DFT results

At the r2SCAN+U level, zinc metavanadate (ZnV2O6) (space group I4/mmm) shows an E_form of -2.18 eV per atom.

At the r2SCAN+U+rVV10 level, Sr3MnTa2O9 (space group P-3m1) shows a volume per atom of 13.2 Å3/atom.

At the DFT (PBE) level, EuZnSiS4 (space group Ama2) shows a magnetic moment of 1.00 μ_B/atom.

At the DFT (r2SCAN) level, MnP-type ferrous sulfide shows a maximum spin polarization of the current over all directions of 70 %, a largest altermagnetic splitting between spin-up and spin-down bands of 0.58 eV, an average altermagnetic (AM) splitting of opposite-spin bands of 0.073 eV and an energy by which the lowest altermagnetic ordering is favored over its best non-AM competitor of 46.6 meV per magnetic atom.

According to DFT (r2SCAN), Mo3S4 (space group P-1) has an E_form of -0.76 eV per atom.

According to DFT (r2SCAN), LiAc2OsO6 (space group P21/c) has a site magnetic moment (max.) of 1.33 μ_B, a volume magnetization μ_0M of 0.00 T and an energy by which FM order is favored over the best competing order of -36 meV per magnetic atom.

At the hybrid DFT (HSE06) level, Tb2MgS4 (space group Cmc21) (remark: 4f levels left out) shows a calculated smallest direct band-gap energy E_g,dir of 2.51 eV.

According to DFT (r2SCAN), AgMgZnF7 (space group P1) has a calculated E_gap of 1.39 eV.

At the r2SCAN+U+rVV10 level, Ba4FeCrO4(CO3)2 (space group P1) shows a site magnetic moment (max.) of 3.36 μ_B, a volume magnetization μ_0M of 0.00 T and an energy by which FM order is favored over the best competing order of -17 meV per magnetic atom.

According to DFT (r2SCAN), SrTaSbO6 (space group P312) has a calculated smallest direct band-gap energy E_g,dir of 3.74 eV.

At the rev-vdW-DF2 level, PtTa2S6 (space group C2/m) shows an E_form of -0.88 eV per atom.

According to DFT (PBE), V2Rh4GeAs (space group P4/mmm) has a magnetic moment of 0.00 μ_B/atom.

At the DFT (r2SCAN) level, ReCoNi4 (space group P-6) shows a magnetic moment of 0.00 μ_B/atom.

At the r2SCAN+U+rVV10 level, Ni2CrO5 (space group I41/amd) shows an E_form of -1.38 eV per atom.

At the hybrid DFT (HSE06) level, germanium oxide (GeO2) (space group Pnma) shows a volume per atom of 12.8 Å3/atom. Experiment gives GeO2 (P42/mnm) a volume of 9.20 Å³/atom (diffraction).

At the r2SCAN+rVV10 level, RbPt2Se3 (space group R-3m) shows a density ρ of 7.52 g/cm³, a formation energy with respect to competing phases of -42 meV/atom and a cohesive energy E_c of 4.26 eV per atom.

At the derived from the filling of voids (a learned potential's choice of filling) level, Mn2CrO6 (space group P-1) (element: Li) shows a Li intercalation capacity of 101 mAh/g.

According to DFT (r2SCAN), LaPtAl (space group P4/nmm) has an E_form of -1.09 eV per atom.

According to r2SCAN+rVV10, elpasolite Rb2NaYF6 has a density ρ of 3.91 g/cm³, a formation energy with respect to competing phases of 7 meV/atom and a cohesive energy E_c of 4.87 eV per atom.

According to DFT (r2SCAN), CaFeO(PO4) (space group C2/c) has a calculated smallest direct band-gap energy E_g,dir of 1.17 eV.

At the vdW-DF3-opt2 level, CsAcF4 (space group R-3m) shows a volume per atom of 21.8 Å3/atom.

At the HSEsol level, Ag2TeSeS2 (space group Cc) shows a magnetic moment of 0.00 μ_B/atom.

According to DFT (r2SCAN), Cu2O(SO4) (space group Fddd) has an E_form of -1.07 eV per atom. In the lab, Cu2O(SO4) (C2/m) shows a formation enthalpy of -223.8 kcal/mol (single crystal, 298 K).

At the DFT-LDA level, KCaO6(O2) (space group I-4c2) (compare: mixture) shows a DFT-LDA atomic volume of 15.73 Å3/atom, an E_form calculated within the LDA of -1.011 eV per atom and a maximum local magnetic moment (LDA) of 0.26 μ_B.

At the r2SCAN+rVV10 level, Ir3SbS4 (space group C2) shows a calculated E_gap of 0.75 eV.

According to DFT (r2SCAN), Li4SmHg3 (space group Cmcm) has a density ρ of 7.90 g/cm³, a formation energy with respect to competing phases of 76 meV/atom and a density of states at the Fermi energy of 0.54 per eV per atom.

At the hybrid DFT (HSE06) level, NiAs-type manganese(II) telluride shows a magnetic moment of 0.00 μ_B/atom.

At the DFT (PBE) level, Fe2MnGa (space group Fm-3m) shows a site magnetic moment (max.) of 2.29 μ_B, a volume magnetization μ_0M of 0.00 T, an absolute spin polarisation at the Fermi level of 0.0 % and an energy by which FM order is favored over the best competing order of -18 meV per magnetic atom.

At the an optimally tuned hybrid with spin-orbit coupling level, Cs2RbLuCl6 (space group Fm-3m) shows a calculated E_gap of 8.62 eV.

At the DFT (r2SCAN) level, LiTcO(PO4) (space group Cmme) shows a calculated E_gap of 1.32 eV.

At the r2SCAN+D4 level, C2H2NI (space group C2/m) shows a volume per atom of 15.9 Å3/atom.

At the r2SCAN+U+rVV10 level, NiFeO2(OH) (space group R3m) shows a magnetic moment of 0.00 μ_B/atom.